Calculated properties

Formula  Symmetry  System  Functional  Remark  Result  measured
YbB6  Pm-3m, cubic  -  r²SCAN-L  -  formation energy from the elements -0.46 eV atom⁻¹  -
elpasolite Cs2NaFeCl6  -  -  BLYP  -  formation energy from the elements -1.57 eV atom⁻¹  -
GdScO3  Pnma  -  revPBE  -  formation energy from the elements -3.33 eV atom⁻¹  -
YbIn3  Pm-3m  -  HSE06  -  a-axis lattice constant 4.682 Å  a = 4.616 Å (ordered Cu3Au type)
Mg2Si  Fm-3m  -  HSE06  -  calculated smallest valence-to-conduction band separation at the same k-point 2.54 eV  smallest direct gap 2.17 eV
YbCd6  I23  -  PBE0  -  a-axis lattice constant 15.762 Å  a = 15.638 Å (diffraction)
zinc-blende GaP  -  -  vdW-DF2  -  calculated bandgap energy 0.78 eV  band gap 2.26 eV (300 K)
CoGa3  P42/mnm, tetragonal  -  LAK  -  formation energy from the elements -0.07 eV atom⁻¹  formation enthalpy -117.6 kJ/mol (powder, 298 K, direct synthesis calorimetry)
half-Heusler TiPtSn  F-43m  -  r2SCAN  -  a-axis lattice constant 6.190 Å  a = 6.16 Å (diffraction)
CsCl-type LuPd  -  -  BEEF-vdW  -  a-axis lattice constant 3.469 Å  a = 3.422 Å (diffraction)
pyrochlore Sn2Ta2O7  -  r2SCAN-optimized structure  r²SCAN with its own U and V  -  calculated bandgap energy 2.37 eV  -
PrB6  Pm-3m  -  PBE+D3  -  a-axis lattice constant 4.116 Å  a = 4.13 Å (cubic, X-ray diffraction)
alpha-CsCl  Pm-3m  -  revPBE  -  high-frequency relative permittivity 2.54  electronic permittivity 2.6
zinc-blende CdS  -  -  vdW-DF-cx  -  G (polycrystalline average) 15.7 GPa; Young's modulus of a randomly oriented polycrystal 43.2 GPa; aggregate Poisson's ratio 0.380; elastic tensor component C11 71.1 GPa; elastic tensor component C12 54.3 GPa; elastic tensor component C13 54.3 GPa  CdS (P63mc): Young's modulus 41 GPa (polycrystal, 298 K), Poisson's ratio 0.38; CdS (hexagonal, P63mc): shear modulus 15 GPa (polycrystal, 293 K)
rock-salt SrS  Fm-3m, cubic  -  B3LYP  -  TO phonon wavenumber at the Brillouin zone centre 170 1/cm  zone-centre TO phonon 194 cm⁻¹ (NaCl type)
zircon-type HoPO4  -  -  LDA  -  highest zone-centre mode frequency (LO/TO splitting included) 1191 1/cm  -
aragonite (CaCO3)  -  -  LDA  -  atomic volume 10.5 Å^3/atom  volume 11.35 Å³/atom (diffraction)
fluorite EuF2  -  -  r²SCAN0  -  atomic volume 16.4 Å^3/atom  volume 16.23 Å³/atom (diffraction)
β-UO3  P21, monoclinic  -  PBEsol  -  formation energy from the elements -2.96 eV atom⁻¹  formation enthalpy -1220 kJ/mol (β)
o-TbMnO3  -  -  PBE0  4f moments left out  spin magnetic moment of Mn 3.27 μ_B  ordered moment 3.95 μB (for Mn, the largest moment in an elliptical cycloid, at 12 K, by neutron diffraction, on a powder)
monoclinic Cu2GeS3  -  r2SCAN-optimized structure  r²SCANh  -  calculated bandgap energy 1.03 eV  band gap 1.59 eV (exciton photoluminescence)
PbSiO3  P2/c, monoclinic  -  rVV10  -  formation energy from the elements -2.29 eV atom⁻¹  formation enthalpy -2.3749 eV/atom (alamosite)
tetragonal USi2  -  -  LDA  -  a-axis lattice constant 3.837 Å; c-axis lattice parameter 13.936 Å  a = 3.922, c = 14.154 Å
L21 Ni2MnGa  -  -  OFR2  -  a-axis lattice constant 5.727 Å  a = 5.825 Å (cubic L2_1 Heusler austenite, powder, neutron diffraction)
double perovskite La2MgTiO6  -  -  PBE+D3  -  static εr 32.9  static permittivity 27.6 (complex perovskite, at microwave frequency)
MnPd  Pm-3m, cubic  -  OFR2  -  spin magnetic moment of Mn 3.83 μ_B  MnPd (CuAuI type, P4/mmm): ordered moment 4.4 μB (for Mn, 298 K, neutron diffraction)
GdAlO3 perovskite  Pnma  -  HSEsol  -  atomic volume 10.1 Å^3/atom  volume 10.38 Å³/atom (295 K, diffraction)
rock-salt TaC  Fm-3m, cubic  -  r²SCAN+rVV10  -  G (polycrystalline average) 236 GPa; Young's modulus of a randomly oriented polycrystal 576 GPa; aggregate Poisson's ratio 0.223; elastic tensor component C11 771 GPa; elastic tensor component C12 134 GPa; elastic tensor component C13 134 GPa  shear modulus 220 GPa (B1, 300 K), Young's modulus 560 GPa, Poisson's ratio 0.24 (face centered cubic), C11 595 GPa (B1, single crystal, ultrasonics), C12 150 GPa (B1, single crystal, neutron data)
xenotime YPO4  I41/amd  -  rVV10  without LO-TO splitting  highest Γ-point phonon frequency 990 1/cm  highest zone-centre phonon 1058 cm⁻¹ (Raman)
ZrSnS3  Pnma, orthorhombic  -  r²SCANh  without LO-TO splitting  highest Γ-point phonon frequency 338 1/cm  highest zone-centre phonon 331.5 cm⁻¹ (single crystal, 5 K, Raman)
pyrite-type RhSe2  -  r2SCAN-optimized structure  HISS  -  calculated bandgap energy 0.00 eV  RhSe2 (phase not stated): optical gap 0.6 eV (300 K, direct)
Magnéli phase V4O7  -  -  PBE+U  -  net magnetization 0.55 Bohr magnetons per atom  -